DFT results

Q: What does GGA-PBE give for ZrHfN₂ [No. 123] (remark: without LO-TO splitting)?
A: The highest phonon wavenumber at q = 0 (without LO–TO splitting) is 502 cm-1.

Task: estimate the PET-OMat-S (machine-learned potential) result for Mo₃ZnN [No. 221] (remark: without LO-TO splitting).
Answer: highest phonon wavenumber at q = 0 (without LO–TO splitting) 618 cm-1

Task: estimate the r²SCAN+D3(BJ) result for Sc₂InN₃ [No. 164] (+3% (0001) biaxial strain) (remark: without LO-TO splitting).
Answer: highest phonon wavenumber at q = 0 (without LO–TO splitting) 605 cm-1

Q: What does GGA-PBE give for NiMoP₂ [No. 194] (+2.4% strain along the [0001] axis, no transverse cell relaxation) (remark: without LO-TO splitting)?
A: The highest phonon wavenumber at q = 0 (without LO–TO splitting) is 369 cm-1.

Q: What does PET-OMAD-S (machine-learned potential) give for B2 MgAg [Pm-3m] (+3% biaxial strain in the (001) plane) (remark: without LO-TO splitting)?
A: The highest phonon wavenumber at q = 0 (without LO–TO splitting) is 204 cm-1.

Task: estimate the PET-MAD-S 1.6 (machine-learned potential) result for rock salt CsCl [No. 225] (remark: without LO-TO splitting).
Answer: highest phonon wavenumber at q = 0 (without LO–TO splitting) 102 cm-1
Measurements on CsCl (Pm-3m) find a highest zone-centre phonon of 101 cm⁻¹ (film, far-infrared transmission).

Task: estimate the DFT-LDA result for 2H-CuScO2 [P63/mmc] (on the lattice of CuInO2) (remark: without LO-TO splitting).
Answer: highest phonon wavenumber at q = 0 (without LO–TO splitting) 696 cm-1

Q: What does GFN1-xTB (tight binding) give for CaF2-type CoSi₂ (-4.5% (001) biaxial strain) (remark: without LO-TO splitting)?
A: The highest phonon wavenumber at q = 0 (without LO–TO splitting) is 378 cm-1.